Formula; Symmetry; System; Method; Remark; Result; experimental value
yttrium scandium indium nitride (YSc₄In₃N₈); #6; -; DFT (PBEsol); -; mean electron effective mass 0.39 electron masses; -
wurtzite SiGe; P63mc; +3% biaxial strain in the (0001) plane, other dimensions held; PET-OMat-S (machine-learned potential); without LO-TO splitting; highest zone-center phonon frequency 377 cm⁻¹; Si0.5Ge0.5 (diamond-type random alloy, Fd-3m): highest zone-centre phonon 490 cm⁻¹ (film, 300 K, Raman scattering)
magnesium nickel oxide (MgNiO₂); #166; +2.4% biaxial strain in the (0001) plane, other dimensions held; rigid-ion Morse (force field); -; "energy relative to the unstrained cell 13.65 meV/atom; mean in-plane stress, positive in tension 9.185 GPa"; -
Cu3PS4; Pc; -; WC; -; density of states within about 0.4 eV of the Fermi level 0.469 states/eV per atom; -